Computed values

monoclinic CaLaMgFeO6 [Pc, no. 7] by HSE => computed least direct gap 2.64 eV
CsNaZr6Co2P4S4 [R-3m] by r²SCAN => energy above competing phases 12 meV/atom, states at Fermi level 0.21 per eV per atom
monoclinic Rb12Cu4ZnNb6Te24 [C2, no. 5] by r²SCAN+rVV10 => largest atomic moment 0.13 μB, magnetisation 0.00 T, lead of parallel spins over the best other order 5 meV per magnetic atom
orthorhombic CaNb2O4 [Pbcn, no. 60] by r²SCAN => volume 12.6 Å³/atom; vs experimental value: CaNb2O4 (Pbcm): volume = 12.55 Å³/atom (diffraction)
trigonal GeS2 [P-3m1, no. 164] by r²SCAN+rVV10 => shear modulus 26 GPa, Young's modulus 65 GPa; vs experimental value: GeS2 (amorphous): shear modulus = 8.9 GPa, Young's modulus = 20 GPa
cubic DyHf15C16 [Im-3m, no. 229] by r²SCAN => shear modulus 182 GPa, Young's modulus 435 GPa
Rb2Pd2S3 [Fmmm] by G0W0 with spin-orbit coupling => computed band gap 2.20 eV
tetragonal ScNi2B2C [I4/mmm, no. 139] by r²SCAN => volume 10.0 Å³/atom